Computed values

K2SnWO6 (space group Fm-3m, #225); LAK; atomic volume: 12.8 Å³/atom
PI3 (space group R-3), -0.5% uniaxial strain along [1-100]; rev-vdW-DF2; atomic volume: 36.7 Å³/atom
ZrSnO4 (space group Pnc2); rigid-ion Morse (force field); atomic volume: 12.3 Å³/atom
Sn2ZrTiO6 (space group Pmm2, #25); vdW-DF-C09; atomic volume: 13.5 Å³/atom
neodymium copper oxide (space group I4/mmm, #139); DFT-PBEsol; atomic volume: 12.7 Å³/atom [measured: volume 13.45 Å³/atom (20 K, diffraction)]
Cd3SnTe4 (space group P4/mmm, #123); PET-OMAD-S (machine-learned potential); atomic volume: 27.9 Å³/atom
IrMn (space group P4/mmm, #123), -1.2% biaxial strain in the (001) plane; DFT (LDA); atomic volume: 12.1 Å³/atom [measured: unstrained IrMn (P4/mmm): volume 13.53 Å³/atom (diffraction)]
Mg3Zn5O8 (space group Pm, #6); MACE-MPA-0 (machine-learned potential); atomic volume: 12.3 Å³/atom
Ta3Nb2C5 (space group C2/m, #12); PET-OMat-S (machine-learned potential); atomic volume: 11.3 Å³/atom
Al4P3As (space group Pm, #6), +1.5% biaxial strain in the (100) plane; GFN1-xTB (tight binding); atomic volume: 21.9 Å³/atom
TaNbP2 (space group Pc, #7), +1.5% biaxial strain in the (001) plane; DFT (LDA); atomic volume: 15.6 Å³/atom
half-Heusler ErNiSb; MACE-MPA-0 (machine-learned potential); atomic volume: 21.1 Å³/atom [measured: volume 20.55 Å³/atom (diffraction)]